Computed values

Within DFT (r2SCAN), cubic Cd4Al6O12Se (I-43m) is found to have a formation enthalpy of -2.56 eV per atom. Within r²SCAN+rVV10, hexagonal Sr2PtGaGe2 (P-6m2) is found to have a formation enthalpy of -0.79 eV per atom. Experimentally, YMg (Pm-3m) has a formation enthalpy of -25.3 kJ/mol, or -0.131 eV per atom (by calorimetry). CsCl-type YMg was studied in DFT (r2SCAN), where its formation enthalpy equals -0.11 eV per atom. Within DFT (r2SCAN), cubic Bi12SnO20 (I23) is found to have a formation enthalpy of -1.33 eV per atom. rhombohedral ScZrN2 (R-3m) was studied in DFT (r2SCAN), where its formation enthalpy equals -2.10 eV per atom. Within hybrid DFT (HSE06), tetragonal ZnSb2O6 (P4_2/mnm) is found to have a formation enthalpy of -1.45 eV per atom. Within DFT (r2SCAN), cubic HoAgCdZn (F-43m) is found to have a formation enthalpy of -0.33 eV per atom. cubic MoSi (P2_13) was studied in DFT (r2SCAN), where its formation enthalpy equals -0.32 eV per atom.